MgTiCu₄ (space group F4̄3m) by RPA@r2SCAN -> formation enthalpy -0.05 eV per atom
BaMgAg₂Al (space group Imm2) by GGA-PBEsol -> electronic DOS in a window of about ±0.2 eV centered on the Fermi energy 0.612 states/eV per atom, ħω_p (directional average) 4.513 eV, mean ρ0 × λ over crystal directions 14.90 10⁻¹⁶ Ω m²
RhPt₃Zn₄ (space group P4/mmm), sheared by +1.5% between the [100] and [001] axes by GAM -> electronic DOS in a window of about ±0.2 eV centered on the Fermi energy 0.223 states/eV per atom, strain energy 1.262 meV atom⁻¹, shearing stress 1.817 GPa
SrNiMn₂ (space group R3m) by GGA-PBEsol (remark: not the ground state) -> minimum optical phonon frequency ω_min at the Γ point (imaginary modes negative) 77.12 cm-1
BaPtAu₄ (space group Cmmm), under an applied pressure of 2 GPa by HSE -> calculated Eg 0.00 eV
Ga₆N₅As (space group P31m) by GFN1-xTB (tight binding) -> incompressibility 85 GPa
Ti₄AsPS₄ (space group P2/m) by HSE06+D3(BJ) -> incompressibility 70 GPa
PdNiCu₄ (space group P4/mmm) by r²SCAN -> electrical resistivity at 300 K 2.7 uOhm cm
CuAu-ordered Ga₀.₅Al₀.₅As (space group P4̄m2), -0.75% (100) biaxial strain by r²SCAN -> calculated Eg 1.39 eV
Ni₂Al₂Ge (space group P3̄m1) by HSE -> volume 13.5 Å³/atom
BaPbHf2O6 (space group Cm) by HSE -> density 8.338 g/cm³, average nearest-neighbor distance 2.108 Å, lattice constant a 11.11 Å, b 4.020 Å, lattice constant c 7.174 Å, lattice parameter β (conventional cell) 97.47 °
Sr2Sb5As (space group Cm) by vdW-DF2 -> volume 36.5 Å³/atom
MgTiF₆ (space group Fm3̄m) by DFT-LDA (remark: doubtful) -> hole effective mass (harmonic mean over directions) 3.021 m_e
Pb₂SnSiAs₄ (space group I4̄) by HISS -> calculated Eg 0.36 eV
InN (space group P6₃/mmc) by r²SCAN -> volume 13.0 Å³/atom [expt.: InN (P63mc): volume = 15.39 Å³/atom (diffraction)]
Pb4Bi (space group P-3m1) by BEEF-vdW -> calculated Eg 0.00 eV
Ca3Sc2O7 (space group I4/mmm) by r²SCAN -> volume 13.5 Å³/atom
ordered Ta₀.₂₅Nb₀.₇₅C (space group I4/mmm) by GGA-PBEsol -> formation enthalpy -0.65 eV per atom
Ta₄NiIr₇ (space group C2/m), +1% (001) biaxial strain by r²SCAN -> electronic DOS in a window of about ±0.4 eV centered on the Fermi energy 0.545 states/eV per atom, strain energy 4.515 meV atom⁻¹, mean biaxial stress (tension positive) 4.781 GPa
Zr₄GaSiC₂ (space group P6̄m2) by AM05 -> electronic DOS in a window of about ±0.2 eV centered on the Fermi energy 0.348 states/eV per atom
CaBe₅As₄ (space group P3̄m1) by HSE (remark: doubtful: it includes the strain energy of another functional's geometry) -> formation enthalpy -0.35 eV per atom
L12 Pt₃Al, uniaxial [111] strain of -2.25%, laterally clamped by LDA (VWN)+SOC -> electronic DOS in a window of about ±0.2 eV centered on the Fermi energy 0.625 states/eV per atom, average band velocity magnitude at EF 3.615 10⁵ m/s
Zr₃S₄Se₂ (space group C2/m) by SG4 (remark: doubtful: it includes the strain energy of another functional's geometry) -> formation enthalpy -1.45 eV per atom
Ga₂Se₂S (space group Cm), -3% (100) biaxial strain by r2SCAN+D3(BJ)-ATM -> calculated minimum vertical band gap 1.642 eV